DFT (PBEsol) run on zinc-blende InP (F-43m) finished: volume per atom = 25.8 Å3/atom [measured: volume 25.41 Å³/atom (diffraction)]
DFT (PBEsol) run on RuCoNiAl (F-43m, #216) finished: volume per atom = 11.8 Å3/atom
optB88-vdW run on WMo3Se4S2Te2 (Pm, #6) finished: volume per atom = 22.3 Å3/atom
PET-OMAD-S (machine-learned potential) run on SnGeSi (P3m1, #156) finished: volume per atom = 25.5 Å3/atom